r2SCAN meta-GGA run on MnFeCoIn (space group No. 216) finished: magnetic moment = 1.73 μB per atom
DFT-LDA run on tetragonal PbTiO3 (space group P4mm), +1.6% uniaxial strain along [110] finished: volume = 12.0 Å³ per atom; vs measured: unstrained PbTiO3 (P4mm): volume 12.63 Å³/atom (diffraction)
DFT (PBEsol) run on ScB12 (scandium dodecaboride) (space group No. 225), -2.25% (110) biaxial strain, out-of-plane dimension fixed finished: density of states within about 0.4 eV of the Fermi level = 0.077 states/eV per atom, energy relative to the unstrained cell = 16.58 meV/atom, mean in-plane stress, positive in tension = -14.55 GPa
PET-OMat-S (machine-learned potential) run on PtNi2GeSi2 (space group No. 25), under 16 GPa finished: volume = 12.3 Å³ per atom
DFT (PBEsol) run on FeCo2Pt (space group No. 25), uniaxial [010] strain of +2.4% finished: longest distance from Fe to its first shell of neighbours = 2.623 Å, mean transverse strain = -0.569 %
DFT (PBEsol) run on AuCs (space group No. 221) finished: volume = 36.2 Å³ per atom; vs measured: volume 38.60 Å³/atom (293 K, diffraction)
PET-OMAD-S (machine-learned potential) run on Pb2CaMoO6 (space group No. 225) finished: volume = 14.0 Å³ per atom
PBE+U run on Cs2Li3MnO4 (space group Ibam) finished: lattice constant a = 5.209 Å, lattice constant b = 10.37 Å, lattice constant c = 11.61 Å
DFT (PBE) run on MgAl (space group No. 187) finished: elastic Debye temperature = 388.9 K
DFT (PBE) run on InMnO3 (space group No. 194), lattice fixed to that of InCoO3 (remark: doubtful) finished: largest spin moment on one atom = 3.377 μB; vs measured: InMnO3 (P63cm): ordered moment 3.25 μB (for Mn, at 1.5 K, by neutron diffraction, on a powder)
r2SCAN meta-GGA run on ordered Si0.5Ge0.5 (space group No. 166) finished: density = 3.910 g/cm³, mean distance to the nearest neighbour = 2.394 Å, lattice constant a = 3.925 Å, lattice constant c = 19.23 Å, mean distance from the Ge site to its 4 nearest neighbours = 2.418 Å
DFT (PBE) run on Ge2SiN4 (space group R3m), -0.75% biaxial strain in the (0001) plane finished: hole mass (harmonic mean over directions) = 0.704 m_e, energy relative to the unstrained cell = 2.209 meV/atom, mean in-plane stress, positive in tension = -4.756 GPa